DFT results

formula, symmetry, case, theory, volume [Å³/atom], measured
Sn4S6TeSe, Pm, -, HSE06+D3(BJ), 23.4, -
CuSbAs2, I-42d, -, GGA-PBEsol, 23.8, -
Cr2In, I4/mmm, -, PET-OMat-S (machine-learned potential), 14.8, -
InAg5Ca, I-4m2, -, LAK, 22.2, -
stannite-type ZnCu2GeSe4, -, +2% biaxial strain in the (001) plane, HSE, 22.5, unstrained ZnCu2GeSe4 (I-42m): volume = 21.73 Å³/atom (diffraction)
MoV, Pm-3m, -, WC, 14.2, -
SnScMg2, P4/mmm, -, HSE, 21.7, -
Al3PAs2, P3m1, at 3 GPa, GGA-PBEsol, 21.3, -
Pt5ScSi, P4/mmm, -, DFT-LDA, 15.2, -
ZrSc2N3, I4/mmm, -, HSE, 11.5, -
Mg2ZnCdTi2O8, Imm2, -, r2SCAN+D3(BJ)-ATM, 11.2, -
trigonal Bi2Cs3Br9, -, +1.5% biaxial strain in the (0001) plane, PET-OMat-S (machine-learned potential), 43.1, unstrained Bi2Cs3Br9 (P-3m1): volume = 38.79 Å³/atom (diffraction)
LaZrTaO6, P42nm, -, GGA-PBEsol, 13.8, -
Cd6SeTe5, Pmm2, -, r²SCAN, 34.1, -
Ti2TaNbCu8, C2/m, -, GGA-PBEsol, 13.0, -
Zn4Co3Rh, P4/mmm, -, GGA-PBEsol, 11.9, -